HfGeSi2O8 (#3)
functional: r2SCAN meta-GGA
ΔE relative to the C222 configuration: -13.44 meV atom⁻¹

Mn3FePd3Ni (#44), +3% uniaxial strain parallel to [100]
functional: DFT (PBEsol)
remark: not the ground state
N(E) within ~0.2 eV of EF: 0.841 states/eV per atom
spin polarization near EF: -63.26 %
maximum spin magnetic moment on a single atom: 3.684 μB
energy relative to the unstrained structure: 3.469 meV atom⁻¹
applied uniaxial stress (σ > 0 for tension): 2.943 GPa

Sc4HfZrO10 (#38), -1.5% (001) biaxial strain
functional: MACE-MPA-0+D3(BJ) (machine-learned potential)
energy relative to the unstrained structure: 5.668 meV atom⁻¹
mean in-plane stress σ∥ (positive = tensile): -4.469 GPa

AgInS2 (silver indium sulfide) (#39)
functional: SevenNet-l3i5 (machine-learned potential)
ΔE relative to the I-42d configuration: 40.54 meV atom⁻¹

ZnSe2 (zinc diselenide) (#164)
functional: HSE06 hybrid DFT
calculated energy band gap: 0.0 eV

AuAg2Cl3 (#63)
functional: SevenNet-0 (machine-learned potential)
remark: doubtful: it relaxed to a cell whose proportions differ from the given one's by over 8%
lowest zone-center optical phonon frequency (negative if imaginary): -97.10 cm-1

Ba2CuWO6 (#123), P4/mmm atomic arrangement with 67% mixed pairs
functional: DFT (PBE)
remark: doubtful
N(E) within ~0.4 eV of EF: 0.233 states/eV per atom

SnHgS2 (#187)
functional: vdW-DF2
heat of formation: -0.3 eV per atom

GaInBN3 (#63)
functional: DFT-LDA
remark: doubtful: it includes the strain energy of another functional's geometry
heat of formation: -0.2 eV per atom

TaMo5N6 (#8)
functional: PET-OMat-S (machine-learned potential)
K0: 351 GPa

CoGeVO4 (#62)
functional: r2SCAN meta-GGA
maximum spin magnetic moment on a single atom: 2.630 μB

orthorhombic perovskite sodium magnesium fluoride, +1.5% uniaxial strain parallel to [100]
functional: DFT (PBEsol)
lattice parameter a: 5.577 Å
unit-cell parameter b: 7.632 Å
lattice constant c: 5.319 Å
ρ: 3.060 g/cm³
average nearest-neighbor distance: 2.045 Å
shortest bond length from Na to its first coordination sphere: 2.286 Å
observed: NaMgF3 (Pnma): a = 5.482, b = 7.644, c = 5.338 Å (150 K, diffraction, on the paper's own axes); unstrained NaMgF3 (neighborite, Pnma): density 3.06 g/cm³ (calculated from lattice constants, X-ray cell)

TiCo2Al (#123)
functional: DFT (PBE)
lowest zone-center optical phonon frequency (negative if imaginary): 188.1 cm-1

S (sulfur) (#152), pressurized to 1.5 GPa
functional: PBE+D4
average volume per atom: 21 Å³ per atom
observed: S (Fddd) at ambient pressure: volume 25.76 Å³/atom (298 K, diffraction)

Ga4TeSe2S (#156)
functional: MACE-MPA-0+D3(BJ) (machine-learned potential)
average volume per atom: 25 Å³ per atom

FeCo2Pt (#25)
functional: DFT (PBEsol)
N(E) within ~0.2 eV of EF: 0.912 states/eV per atom
spin polarization near EF: -56.76 %
maximum spin magnetic moment on a single atom: 2.698 μB

Ca2TiFeO6 (#123)
functional: PET-OMat-S (machine-learned potential)
average volume per atom: 12 Å³ per atom

ordered AlSe0.5S0.5, isolated sheet, in the Ga2SeS lattice
functional: r2SCAN meta-GGA
harmonic average of the effective mass of holes over crystal directions: 2.359 mₑ

HgLaTe2 (R-3m)
functional: DFT-LDA
calculated energy band gap: 0.0 eV

Li3Ag3SbAs (#156)
functional: DFT-LDA
N(E) within ~0.2 eV of EF: 0.088 states/eV per atom

SnNCl (P3m1), -2% uniaxial strain along [1-100]
functional: PET-OMAD-S+D3(BJ) (machine-learned potential)
average volume per atom: 17 Å³ per atom

Ga6SeS5 (Cm), +3% biaxial strain in the (100) plane
functional: PBE+D3(BJ)
average volume per atom: 23 Å³ per atom

Hf2Ti2NbN5 (#8), +2% [001] uniaxial strain, lateral dimensions fixed
functional: DFT (PBEsol)
N(E) within ~0.2 eV of EF: 0.322 states/eV per atom
energy relative to the unstrained structure: 7.044 meV atom⁻¹
applied uniaxial stress (σ > 0 for tension): 10.57 GPa

AlBAsSb (#160)
functional: DFT (PBEsol)
electron band mass: 0.32 mₑ